1. hexagonal strontium rhenium hydride Sr3ReH7 in P6_3/mmc, under uniaxial strain of -3% in the [0001] direction: HSE06@PBE calculated smallest direct gap 1.840 eV
2. trigonal tin oxide SnO2 in P3_121: HSE06 hybrid DFT calculated smallest direct gap 3.487 eV [lab value: SnO2 (P42/mnm): band gap = 3.5 eV (approximate)]
3. cubic FHSr in F-43m, +1.5% biaxial strain in (001), no Poisson relaxation: HSE06@PBE calculated smallest direct gap 5.921 eV
4. monoclinic zirconium platinum selenide ZrPt3Se8 in P2/m, (001) plane strained biaxially by +1.6%: vdW-DF (remark: doubtful: it relaxed to a cell whose proportions differ from the given one's by over 8%) calculated smallest direct gap 0.489 eV
5. MgGe2HfO5 in P3m1: r2SCAN meta-GGA calculated smallest direct gap 1.327 eV
6. tetragonal F2Sn: PBE0@PBE calculated smallest direct gap 5.546 eV
7. layered LiCoO2 in R-3m, +0.5% uniaxial strain along [0001]: GW (G0W0 from PBE) calculated smallest direct gap 1.927 eV
8. In3Ga2AlN6 in P3m1: PBE0@PBE calculated smallest direct gap 2.126 eV
9. TiSi5C6 in P3m1: LDA (VWN) calculated smallest direct gap 1.316 eV
10. orthorhombic Ag2GeS3 in Cmc2_1: PBE0@PBE calculated smallest direct gap 2.502 eV [lab value: smallest direct gap = 2.13 eV (powder, UV-vis diffuse reflectance)]
11. monoclinic ordered In0.75Al0.25P in Cm, in the unit cell of Ga3AlP4: HSE06@PBE calculated smallest direct gap 2.397 eV [lab value: In0.75Al0.25P (alloy, P63mc): band gap = 2.05 eV (nanostructure, 300 K, cathodoluminescence)]
12. orthorhombic BaHfO6PbZr in Pmmm: HSE06@PBE calculated smallest direct gap 4.819 eV
13. monoclinic ordered Sn1.5Ge1.5N4 in C2, under uniaxial strain of +1% in the [100] direction: DFT (PBE) calculated smallest direct gap 0.486 eV
14. monoclinic I2O5 in P2_1/c: HSE06@PBE calculated smallest direct gap 4.102 eV
15. Mg2NF in P-3m1: DFT (PBE) calculated smallest direct gap 0.263 eV
16. Ga5AlN2P4 in Cm, -3% uniaxial strain along [010], other dimensions held: HSE06@PBE calculated smallest direct gap 0.971 eV